Simulation summary

MgCdCu3Ga in #186 / HSE12 / density of states N(E) averaged over approximately E_F ± 0.4 eV: 0.148 states/eV per atom
Hf3Ta4N7 in #12 / r²SCAN+SOC / density of states N(E) averaged over approximately E_F ± 0.4 eV: 0.240 states/eV per atom
MgHf5 in #189, using the MgAg5 cell parameters / HSE12 / calculated E_gap: 0.0 eV
VAlF5 in #71 / LDA / highest spin moment of any atom: 2.183 Bohr magnetons
K2PbAs2 in #72 / PBEsol / Θ_D (elastic): 111.3 K
PtRhNiAl3 in #99 / SevenNet-l3i5 (machine-learned potential) / Hill-averaged shear modulus G_H: 29.65 GPa / E_Hill: 84.41 GPa / elastic stiffness c11: 196.3 GPa / elastic stiffness c12: 182.2 GPa / elastic stiffness c13: 176.2 GPa / elastic stiffness c33: 190.4 GPa
NaGaAsH in P63mc / PBEsol / average electron effective mass: 0.08 m₀
LiCoSi2O6 in #146 / GW (G0W0 from HSE06) / calculated direct gap E_g,dir: 5.759 eV
Mn2Fe2Ni3 in #160, at a pressure of 10 GPa / PBEsol / density of states N(E) averaged over approximately E_F ± 0.2 eV: 1.491 states/eV per atom / spin polarisation in the vicinity of the Fermi level: -8.21 % / highest spin moment of any atom: 1.570 Bohr magnetons
Ti3Ni3GeSi2 in #44 / r2SCAN / directional harmonic mean hole mass ⟨1/m_h*⟩⁻¹: 0.888 m₀ / median of the optical transition energies: 2.806 eV
Cu3AsS4 in #215, (001)-plane biaxial strain: -2.4% / r2SCAN / atomic volume: 18 Å^3/atom; vs lab value: unstrained Cu3AsS4 (Pmn21): volume = 18.46 Å³/atom (diffraction)
Ti2NbSn in #131 / r²SCAN+rVV10 / atomic volume: 18 Å^3/atom
C8H18N2Te4 in #12, (100)-plane biaxial strain: -1.5% / r²SCAN+D3(BJ) / directional harmonic mean hole mass ⟨1/m_h*⟩⁻¹: 1.056 m₀
BaLaFeTaO6 in #82 / HSE06 / highest spin moment of any atom: 3.707 Bohr magnetons
PdNi2Zn in #123, using the PdNi2Al cell parameters / v2-sregTM / density of states N(E) averaged over approximately E_F ± 0.2 eV: 0.722 states/eV per atom / Fermi-surface average of v_F: 3.652 10⁵ m/s / spin polarisation in the vicinity of the Fermi level: -54.39 % / highest spin moment of any atom: 0.569 Bohr magnetons
La6Co2Ni in #162 / PBEsol / elastic stiffness c33: 36.02 GPa / elastic stiffness c44: 8.20 GPa / Voigt-Reuss-Hill Poisson ratio ν_VRH: 0.300 / longitudinal wave velocity of the polycrystalline aggregate: 2.435 km/s / v_t (polycrystal): 1.301 km/s / Θ_D (elastic): 140.5 K